Calculations on Ir2MnSn in Cmmm with r²SCAN yield a shear modulus of elasticity of 92 GPa and a Young's modulus of elasticity of 240 GPa.

With r²SCAN, we obtain for Cr3Pt in Pm-3n a shear modulus of elasticity of 94 GPa and a Young's modulus of elasticity of 224 GPa.

With r2SCAN+rVV10, we obtain for SnSbTe in P-3m1 a shear modulus of elasticity of 18 GPa and a Young's modulus of elasticity of 45 GPa.

With r2SCAN+U, we obtain for Sr3MnTc2O9 in C2/c a shear modulus of elasticity of 72 GPa and a Young's modulus of elasticity of 189 GPa.

Calculations on Hf3Cr2GaN in Fd-3m with r²SCAN yield a shear modulus of elasticity of 97 GPa and a Young's modulus of elasticity of 238 GPa.

With r2SCAN+U, we obtain for ferric oxide in Imma a shear modulus of elasticity of 65 GPa and a Young's modulus of elasticity of 173 GPa. Experimentally, Fe2O3 (hematite, R-3c) has a shear modulus of 95.2 GPa (isotropic polycrystalline average) and a Young's modulus of 200 GPa (approximate).

Calculations on LuYMgSnO6 in Pc with r²SCAN yield a shear modulus of elasticity of 81 GPa and a Young's modulus of elasticity of 209 GPa.

Calculations on Be2ZnP2 in P-4m2 with r²SCAN yield a shear modulus of elasticity of 56 GPa and a Young's modulus of elasticity of 139 GPa.

With r2SCAN+U, we obtain for Ni2PdO4 in Cmmm a shear modulus of elasticity of 73 GPa and a Young's modulus of elasticity of 188 GPa.

With r²SCAN, we obtain for CoAlO3 in R-3 a shear modulus of elasticity of 158.5 GPa and a Young's modulus of elasticity of 396 GPa.

Calculations on mercury selenide in Pnma with r2SCAN+rVV10 yield a shear modulus of elasticity of 10 GPa and a Young's modulus of elasticity of 26 GPa. In the lab, HgSe (F-43m) shows a shear modulus of 14.8 GPa (isotropic average of measured elastic constants).

Calculations on Sr7Tc8O24 in P-4m2 with r²SCAN yield a shear modulus of elasticity of 80 GPa and a Young's modulus of elasticity of 210 GPa.

Calculations on FrAu in Pm-3m with r²SCAN yield a shear modulus of elasticity of 8 GPa and a Young's modulus of elasticity of 20 GPa.

With r²SCAN, we obtain for Cu15O12(AsO4)2 in P-1 a shear modulus of elasticity of 34 GPa and a Young's modulus of elasticity of 95 GPa.

Calculations on Ge2Sb4Te3 in P-3m1 with r2SCAN+D4 yield a shear modulus of elasticity of 19 GPa and a Young's modulus of elasticity of 47 GPa.

Calculations on V4PtGa3 in P-4m2 with GGA-PBEsol yield a shear modulus of elasticity of 60 GPa and a Young's modulus of elasticity of 162 GPa.